formula & space group & experimental value & theory & remark & formation energy [eV per atom] \\
\hline
MnVS4 & P-6m2 & - & PET-OMat-S (machine-learned potential) & doubtful: it includes the strain energy of another functional's geometry & -0.66 \\
A15 Mo$_{3}$Ga & - & formation enthalpy = -66.4 kJ/mol (powder, high-temperature direct synthesis calorimetry) & GGA-PBE & - & -0.16 \\
Co$_{2}$RuSi$_{6}$ & P-3m1 & - & MACE-MPA-0 (machine-learned potential) & - & -0.41 \\
B$_{2}$NAs & R3m & - & MACE-MPA-0 (machine-learned potential) & - & 0.06 \\